Al₄Cu₃Ir (Cmmm) was studied in vdW-DF2, where its DOS near EF (about ±0.2 eV) equals 0.229 states/eV per atom.
Ge₂Ni₂PdRh (P4mm) (uniaxial [100] strain of +1.5%) was studied in vdW-DF-cx, where its DOS near EF (about ±0.2 eV) equals 0.404 states/eV per atom.
C₂HfN₂W₃ (R3̄m) was studied in HSE06, where its DOS near EF (about ±0.2 eV) equals 0.424 states/eV per atom.
Within LDA (VWN), Cu2CoAl3 (P4/mmm) is found to have a DOS near EF (about ±0.2 eV) of 0.438 states/eV per atom and a highest spin magnetic moment among all atomic sites of 0.001 μ_B.
Within LDA, NiSb₂W (P6₃/mmc) is found to have a DOS near EF (about ±0.2 eV) of 0.408 states/eV per atom.
ZrPt3 (I4/mmm) was studied in OFR2, where its DOS near EF (about ±0.2 eV) equals 0.422 states/eV per atom and its avg. Fermi velocity vF equals 4.346 10⁵ m/s.
Within PBEsol, AlGa₃Ta₄ (Pmm2) (uniaxial strain ∥ [001]: +1.5%, transverse dimensions constant) is found to have a DOS near EF (about ±0.2 eV) of 0.241 states/eV per atom, an energy difference ΔE with respect to the unstrained lattice of 3.259 meV atom⁻¹ and a uniaxial tensile stress (negative in compression) of 4.155 GPa.
CaPdSb (P6₃/mmc) was studied in PBEsol, where its DOS near EF (about ±0.2 eV) equals 0.875 states/eV per atom.
Within MS-B86bl, Al₆MgSc (P4/mmm) is found to have a DOS near EF (about ±0.2 eV) of 0.399 states/eV per atom.
Within PBEsol, PrRbSe₂ (R3̄m) (remark: doubtful: the cells may be in different spin or electronic states, so their differences needn't come from the stated change) is found to have a DOS near EF (about ±0.2 eV) of 1.821 states/eV per atom.
Ag7Al (I4/mmm) was studied in revTPSS, where its DOS near EF (about ±0.2 eV) equals 0.283 states/eV per atom.
Within OFR2, Zr2CoNiSi2 (C2/m) (-0.75% uniaxial strain along [100]) is found to have a DOS near EF (about ±0.2 eV) of 0.575 states/eV per atom.
Ir₃Y₂Zr (P4/mmm) (ε_biax = -1% in the (001) plane) was studied in r2SCAN (remark: doubtful), where its DOS near EF (about ±0.2 eV) equals 0.376 states/eV per atom and its energy difference ΔE with respect to the unstrained lattice equals 3.256 meV atom⁻¹.
Within HSE06, MoIr5Si4 (P4/mmm) is found to have a DOS near EF (about ±0.2 eV) of 0.279 states/eV per atom.
Al₅W (R32) (ε_biax = +2% in the (101̄0) plane) was studied in r2SCAN, where its DOS near EF (about ±0.2 eV) equals 0.264 states/eV per atom, its energy difference ΔE with respect to the unstrained lattice equals 11.36 meV atom⁻¹ and its direction-averaged in-plane stress σip (positive for tension) equals 5.901 GPa.
AuCuLa₂Pt₂Zn₄ (P4̄m2) (uniaxial [110] strain of +0.75%) was studied in r2SCAN, where its DOS near EF (about ±0.2 eV) equals 0.531 states/eV per atom, its energy difference ΔE with respect to the unstrained lattice equals -0.068 meV atom⁻¹ and its uniaxial tensile stress (negative in compression) equals 0.005 GPa.
TmCd3 (Pm-3m) was studied in PBEsol, where its DOS near EF (about ±0.2 eV) equals 3.060 states/eV per atom, its avg. Fermi velocity vF equals 1.459 10⁵ m/s, its spin polarization near the Fermi level equals -80.69 % and its highest spin magnetic moment among all atomic sites equals 1.276 μ_B.
As measured, Fe3Sn (P63/mmc) has an ordered moment of 2.27 μB (single crystal, for Fe, 2 K, SQUID saturation magnetisation per Fe). Within LDA, Fe₃Sn (P6₃/mmc) is found to have a DOS near EF (about ±0.2 eV) of 0.829 states/eV per atom, a spin polarization near the Fermi level of -31.50 % and a highest spin magnetic moment among all atomic sites of 2.082 μ_B.
Co₄In₃Li (P4/mmm) was studied in PBEsol+SOC, where its DOS near EF (about ±0.2 eV) equals 0.872 states/eV per atom, its highest spin magnetic moment among all atomic sites equals 1.261 μ_B and its highest atom-resolved orbital moment mL in absolute value equals 0.105 μ_B.
1T-PdS₂ was studied in PBEsol, where its DOS near EF (about ±0.2 eV) equals 0.328 states/eV per atom and its avg. Fermi velocity vF equals 4.050 10⁵ m/s.
HfAlS2 (R-3m) was studied in HSE06, where its DOS near EF (about ±0.2 eV) equals 0.325 states/eV per atom.
Within PBEsol, IrPt (I4₁/amd) (at the lattice parameters of IrCo) is found to have a DOS near EF (about ±0.2 eV) of 0.819 states/eV per atom and an avg. Fermi velocity vF of 5.936 10⁵ m/s.
Within MS0, B₃N₃P₂Sb₂ (R3m) is found to have a DOS near EF (about ±0.2 eV) of 0.201 states/eV per atom.
Within PBEsol, Ag₆InSb (I4/mmm) is found to have a DOS near EF (about ±0.2 eV) of 0.254 states/eV per atom, a modulus of rigidity (Hill average) of 21.51 GPa, an isotropic Young's modulus in the Voigt–Reuss–Hill (VRH) scheme of 60.04 GPa, an elastic constant C11 of 143.9 GPa, an elastic constant C12 of 56.72 GPa and an elastic constant C13 of 81.03 GPa.